Pd6Pt2Nb (C2/m, no. 12), (100) face, thickness t = 11.1 Å / PET-OMat-S (machine-learned potential) / E_surf: 1.59 J/m²
Zn4Pt5Sc (P4/mmm, no. 123), (110) face, thickness t = 6.1 Å / DFT (PBEsol) / calculated electronic band gap: 0.00 eV
Pt3RuY4 (P4/mmm, no. 123), neutral Ru on the Y site (14-fold site), 32-atom cell, μi = μi(pure element) / hybrid DFT (HSE06) (remark: doubtful: it includes the strain energy of another functional's geometry) / E_f: 3.99 eV
NiPd2Co4 (R3m, no. 160) / DFT-LDA (remark: doubtful: it includes the strain energy of another functional's geometry) / formation energy: 0.12 eV/atom
In3Ga3P2Sb4 (Cm), Pb substituting for In (site 1 of 3), 1 in 9 / DFT (r2SCAN) / density of states N(E) averaged over approximately EF ± 0.4 eV: 0.130 states/eV per atom
In4PAsSb2 (P-4m2, no. 115) / DFT (r2SCAN) / lattice parameter a: 4.443 angstrom / lattice parameter c: 12.57 angstrom
Al6PdGe2 (P31m, no. 157), neutral H interstitial, 27-atom cell, μi = μi(pure element) / optB88-vdW (remark: doubtful: it includes the strain energy of another functional's geometry) / E_f: 0.41 eV
ZrSeTe (Cm, no. 8), free-standing 2D crystal, 2 layers thick / r2SCAN+D3(BJ) / density of states N(E) averaged over approximately EF ± 0.2 eV: 0.128 states/eV per atom
tetragonal NbSrO3, neutral H interstitial, 30-atom cell, μi = μi(pure element) / r2SCAN+rVV10 / E_f: 1.05 eV
AuPd2Si4 (R-3m, no. 166) / DFT (r2SCAN) / density of states N(E) averaged over approximately EF ± 0.2 eV: 0.278 states/eV per atom
SrSeO3 (Pnma, no. 62) / MACE-MPA-0+D3(BJ) (machine-learned potential) / average volume per atom: 15.6 Å3/atom [measured: SrSeO3 (P21/m): volume 15.29 Å³/atom (295 K, diffraction)]
AlGa2N2P (Imm2, no. 44) / hybrid DFT (HSE06) / formation energy: -0.55 eV/atom
Sc4RbCs3S8 (R3m, no. 160) / DFT (PBEsol) / average volume per atom: 24.6 Å3/atom
UNI, sheet / GAM / maximum spin magnetic moment on a single atom: 2.071 μB
AuAl (I4/mcm), Zn substituting for Al, 1 in 16 / DFT (r2SCAN) / density of states N(E) averaged over approximately EF ± 0.4 eV: 0.266 states/eV per atom
Si2C3 (Cm, no. 8), N substitutional on C (site 6 of 6), sublattice concentration 1/30 / hybrid DFT (HSE06) / lattice parameter a: 10.06 angstrom / unit-cell parameter b: 3.013 angstrom / lattice parameter c: 7.294 angstrom / mean distance between the dopant and its 4 nearest neighbours: 1.824 angstrom / ΔV_atom/V_atom: 0.550 %
Co9Nb2Ta (R-3m, no. 166), (0001) face, thickness t = 18.5 Å / hybrid DFT (HSE06) (remark: doubtful) / vacuum work function: 4.90 eV
rock-salt PbSe, Zr substitutional on Pb, sublattice concentration 1/16 / MS-PBEl (remark: doubtful: it includes the strain energy of another functional's geometry) / substitution energy E_sub: -0.68 eV
AlFe2Ge (Pm-3m, no. 221), As substitutional on Ge (site 1 of 2), sublattice concentration 1/8 / DFT (r2SCAN) / density of states N(E) averaged over approximately EF ± 0.4 eV: 0.797 states/eV per atom
Sn6Zn6ZrLa5 (P31m, no. 157), pair in the close arrangement / DFT (r2SCAN) / minimum Zr–Zr separation: 3.982 angstrom
GaAl4P2As3 (R3m), (11-20) surface, 7.9 Å film / rMGGAC / CBM depth below vacuum: 4.10 eV
Ca3LaTi4O12 (Pm), V substituting for Ti (site 2 of 2), 1 in 8 / r2SCAN+D3(BJ)-ATM / density of states N(E) averaged over approximately EF ± 0.4 eV: 0.159 states/eV per atom / spin polarization near the Fermi level: 30.60 % / total magnetic moment per cell: 2.609 μB / maximum spin magnetic moment on a single atom: 1.595 μB
Pd5FeSb (P4/mmm, no. 123), Os substitutional on Fe, sublattice concentration 1/4 / DFT (r2SCAN) (remark: doubtful: it includes the strain energy of another functional's geometry) / substitution energy E_sub: 2.21 eV
Ga4Se3Te3 (Cm, no. 8), (010) face, thickness t = 6.1 Å / r2SCAN+rVV10 (remark: doubtful: it includes the strain energy of another functional's geometry) / E_surf: 0.48 J/m²
CdBe2HgTe4 (I-42m) / vdW-DF2 / average volume per atom: 31.4 Å3/atom
MnTe2 (Cmcm, no. 63), Nb substitutional on Mn, sublattice concentration 1/8 / rVV10 / substitution energy E_sub: -0.30 eV
Al4Co8Nb3Ti (Pm-3m, no. 221) / DFT (PBEsol) / density of states N(E) averaged over approximately EF ± 0.4 eV: 0.549 states/eV per atom / spin polarization near the Fermi level: 32.55 % / maximum spin magnetic moment on a single atom: 0.891 μB / magnetocrystalline anisotropy energy (MAE, easy axis positive): 0.000 meV per atom / magnetocrystalline anisotropy constant K (K > 0 for an easy axis): 0.000 MJ/m³ / orbital part of the moment on the most strongly magnetic element: 0.029 μB
FrK2NbO4 (I-42m), (100) surface, 6.5 Å film / DFT (r2SCAN) / E_surf: 0.35 J/m²
In2PdSc (Cmcm, no. 63), (001) face, thickness t = 14.5 Å / r2SCAN+D3(BJ)-ATM (remark: doubtful: it includes the strain energy of another functional's geometry) / E_surf: 1.50 J/m²
Au2CoY8 (C2/m, no. 12) / DFT (r2SCAN) / ρ_calc: 6.656 g cm⁻³ / average nearest-neighbor distance: 2.870 angstrom / lattice parameter a: 17.44 angstrom / unit-cell parameter b: 5.137 angstrom / lattice parameter c: 6.758 angstrom / conventional unit cell angle β: 106.4 °
Nb2WSe6 (C2/m) / DFT (r2SCAN) (remark: doubtful: it includes the strain energy of another functional's geometry) / formation energy: -0.78 eV/atom
Pd3Sn (R-3m) / MACE-MPA-0 (machine-learned potential) / average volume per atom: 16.7 Å3/atom [measured: Pd3Sn (Pm-3m): volume 15.71 Å³/atom (diffraction)]